Calculated properties

SiBr4 (C2/c)
functional: LDA
volume: 27.3 Å³ per atom
expt.: SiBr4 (P21/c): volume 33.91 Å³/atom (147 K, diffraction)